Simulation summary

compound & symmetry & case & method & computed energy gap [eV] & experimental value \\
\hline
2H-BaNiO3 & - & (0001) biaxial strain, ε = +2% & HSE06 & 3.2 & - \\
Ba1 C1 F1 & C2/m & shear strain of +3% between the [100] and [010] directions & HSE06 & 4.6 & - \\
C1 In1 Nb1 Ti1 & P-3m1 & fixed HfNbInC cell & PBEsol & 0.0 & - \\
Ge3 Se5 Sn2 & Immm & (001) biaxial strain, ε = -3% & LDA & 0.0 & Sn0.40Ge0.60Se (Pnma): band gap = 1.05 eV (nanostructure, diffuse reflectance) \\
Br7 Cu1 Rb2 & I4/mmm & - & vdW-DF-C09 & 0.3 & - \\
Pb3 S1 Se3 Zn1 & Cm & - & r²SCAN & 1.4 & - \\
SnGeSi4N8 & Pm & - & mBJ & 4.0 & - \\
Ag1 F6 Rb1 & R-3m & - & ωB97X & 8.8 & - \\